Computed values

When LiCu$_3$TiS$_4$ (No. 215) is calculated with DFT (PBE), the atomic volume is 19 A^3/atom. As measured, Zn2SiO4 (R-3) has a volume of 12.46 Å³/atom (diffraction). When zinc orthosilicate (No. 148) is calculated with r2SCAN+D4, the atomic volume is 12 A^3/atom.